Computed values

crystal & space group & case & theory & result & lab value \\
\hline
ordered Hf$_{0.5}$Ti$_{0.5}$S$_{0.5}$SeTe$_{0.5}$ & Pm & +2.25% shear strain between [001] and [010] & rev-vdW-DF2 & shear stress 0.839 GPa & - \\
PbTe & Cmcm & - & PET-MAD-S 1.6 (machine-learned potential) & Hill shear modulus 19.89 GPa; aggregate Young's modulus Y (VRH) 50.96 GPa; energy relative to the NiAs-type phase 0.000 meV atom⁻¹; Poisson's ratio ν$_{H}$ in the Hill approximation 0.281; polycrystalline longitudinal sound velocity 2.887 km/s; transverse elastic wave velocity in the polycrystal 1.593 km/s & PbTe (Fm-3m): shear modulus = 23.1 GPa, Poisson's ratio = 0.26, longitudinal speed of sound = 2910 m/s (300 K, ultrasonic pulse-echo); PbTe (NaCl type, Fm-3m): transverse speed of sound = 1600 m/s; PbTe (cubic, Fm-3m): Young's modulus = 56 GPa (polycrystal, 293 K) \\